DFT results

crystal, system, method, volume per atom [Å³/atom], measured
vacancy-ordered double perovskite Cs₂PtI₆, under biaxial strain of +2.4% in the (111) plane, SevenNet-0 (machine-learned potential), 45.9, unstrained Cs2PtI6 (Fm-3m): volume 38.59 Å³/atom (diffraction)